Computed values

At the r²SCAN+D3(BJ) level, As3P (R-3m, no. 166) shows a density ρ of 5.179 g/cm3, a mean nearest-neighbour distance of 2.383 angstrom, a cell length a of 7.361 angstrom, a length of lattice vector c of 10.48 angstrom, a mean interatomic distance between arsenic and its 3 nearest neighbouring atoms of 2.488 angstrom and a mean interatomic distance between phosphorus and its 3 nearest neighbouring atoms of 2.383 angstrom.
At the GGA-PBEsol level, Si substituting for N (site 3 of 4) in Al2TaNbN4O2 (P1) (1 in 12) shows a total spin moment per cell of 1 Bohr magnetons and a highest spin moment of any atom of 0.193 Bohr magnetons.
According to optB88-vdW, In2Ga3AlSb6 (P3m1, no. 156) has a theoretical gap between the highest occupied and lowest unoccupied levels of 0.015 eV.
At the MACE-MPA-0 (machine-learned potential) level, ScInSiGeO7 (P1, no. 1) shows a Hill shear modulus of 54.55 GPa, a VRH-averaged elastic modulus E of 144.7 GPa, a highest Γ-point phonon frequency of the simulation cell of 1004 1/cm and a ΔH_mix relative to ScInSi2O7 (C2) and ScInGe2O7 (C2) of 4.542 meV/atom.
According to r²SCAN, a neutral Si vacancy (site 3 of 7) in VW4Ge3Si7 (Cm, no. 8) (30-atom cell, from the pure elements) (remark: doubtful: it includes the strain energy of another functional's geometry) has a formation energy E_f of 2.41 eV.
At the GGA-PBEsol level, substitutional Zn on the Ga site in CuGaSe2 (P3m1, no. 156) (1 in 9) shows a cell length a of 3.924 angstrom, a length of lattice vector c of 6.472 angstrom, an average bond length at the dopant site (4 nearest neighbors) of 2.477 angstrom and a volumetric strain based on volume per atom of -0.792 %.
At the HSE06@PBE level, zinc blende Si0.5Ge0.5(110) surface (F-43m, no. 216) (4.0 Å film, hydrogen-capped) shows an E_vac − E_VBM of 5.40 eV.
According to GGA-PBE, neutral interstitial O in NbW2MoSe8 (Pmm2, no. 25) (24-atom cell, from the pure elements) (remark: doubtful: it includes the strain energy of another functional's geometry) has a formation energy E_f of -0.01 eV.
According to r²SCAN, Li at a substitutional site in a sheet of C (2.08% Li) (remark: doubtful) has an E_vac − E_VBM of 4.50 eV.
According to r²SCAN, substitutional Cd on the Li site (site 1 of 2) in Li2SnWO6 (R3, no. 146) (1 in 8) has a cell length a of 5.200 angstrom, a length of lattice vector c of 13.77 angstrom, an average bond length at the dopant site (3 nearest neighbors) of 2.151 angstrom and a volumetric strain based on volume per atom of 3.296 %.
According to GGA-PBEsol, Cu3Al (P21/m) has a cell length a of 4.254 angstrom, a cell length b of 2.729 angstrom and a length of lattice vector c of 8.623 angstrom.
At the r²SCAN+SOC level, TiGa3(111) surface (Pm-3m, no. 221) (9.1 Å film) shows a WF of 4.33 eV.
According to r²SCAN, RuB2(100) surface (Pmmn, no. 59) (4.3 Å film) has a surface energy of 2.86 J m-2.
According to revPBE, the (10-10) surface of wurtzite GaSb (P63mc) (3.8 Å film) (remark: doubtful: it includes the strain energy of another functional's geometry) has a surface energy of 0.28 J m-2.
At the PET-OMat-S (machine-learned potential) level, a neutral Se-on-Pt antisite defect in CdI2-type PtSe2 (under -2% of biaxial strain in the (0001) plane, 27-atom cell, Pt-rich) (remark: doubtful: it includes the strain energy of another functional's geometry) shows a formation energy E_f of 2.56 eV.
According to HSE06@PBE, the (11-20) surface of Ca2SbBr (P-6m2) (7.9 Å film) has a theoretical bandgap of 1.82 eV.
At the r²SCAN+rVV10 level, ordered Ta0.5Nb0.5S2 (P-6m2, no. 187) (remark: doubtful) shows a N(E) within ~0.4 eV of EF of 0.627 states/eV per atom.
At the r²SCAN level, the (001) surface of CdHfO3 (C2/m) (21.2 Å film) shows a CBM depth below vacuum of 3.39 eV.
According to PBE+D3(BJ), ordered Ge0.5Si0.5O2(100) surface (Pmn2_1, no. 31) (8.4 Å film) (remark: doubtful: it includes the strain energy of another functional's geometry) has a surface energy of 2.32 J m-2.
According to GGA-PBEsol, the (100) surface of Ba2Mn2OSe2F2 (I4/mmm) (4.2 Å film) has a magnetic moment of 1.11 Bohr magnetons per atom.
According to rSCAN, SnSi2O6 (C222) (remark: doubtful: it includes the strain energy of another functional's geometry) has an E_f of -2.50 eV per atom.
According to GGA-PBEsol, Si substituting for Al (next to 3 As and 1 Sb) in Al3PAsSb (P3m1) (16.7% Si) has a theoretical gap between the highest occupied and lowest unoccupied levels of 0.000 eV.
At the PBE+D3(BJ) level, the (001) surface of α-cristobalite GeO2 (P41212) (9.1 Å film) shows a theoretical bandgap of 1.92 eV. In experiments on bulk GeO2 (rutile, P42/mnm), the band gap is 4.68 eV (10 K, optical absorption).
At the r²SCAN level, TaV2 Laves phase (Fd-3m, no. 227) shows a cell length a of 7.109 angstrom. Experimentally, it has a = 7.16 Å (diffraction).
According to GGA-PBE, the (010) surface of modderite (CoAs) (7.0 Å film) has a WF of 4.91 eV.
According to rVV10, ordered WGe0.5Si1.5 (Amm2, no. 38) has a N(E) within ~0.4 eV of EF of 0.178 states/eV per atom.
At the r²SCAN+rVV10 level, face-centered cubic Rh(311) surface (4.6 Å film) shows a WF of 5.17 eV. When Rh (Fm-3m) is measured, the work function is 4.98 eV (thermionic emission).
At the HSE level, cubic AlAs(110) surface (6.1 Å film) shows a theoretical Eg^dir of 1.199 eV. Measurements on bulk AlAs (zincblende, F-43m) find a smallest direct gap of 3.14 eV (300 K, transmission).
According to GGA-PBE, gamma′-Ni3Ga(111) surface (6.1 Å film) has a theoretical bandgap of 0.00 eV. When bulk Ni3Ga (Cu3Au type, Pm-3m) is measured, the band gap is 0 eV (a metal, no gap).
At the GGA-PBEsol level, Sn substituting for Sb in Nb6BiSb (Pm-3) (1 in 4) shows a N(E) within ~0.4 eV of EF of 0.806 states/eV per atom.
At the PW91 level, substitutional Sc on the Hf site (site 2 of 3) in Hf6ZrC7 (R-3m, no. 166) (16.7% Sc) shows a N(E) within ~0.4 eV of EF of 0.226 states/eV per atom.
At the GGA-PBEsol level, a neutral As vacancy in Hf3As2S3 (P-62m, no. 189) (24-atom cell, from the pure elements) shows a formation energy E_f of 1.85 eV.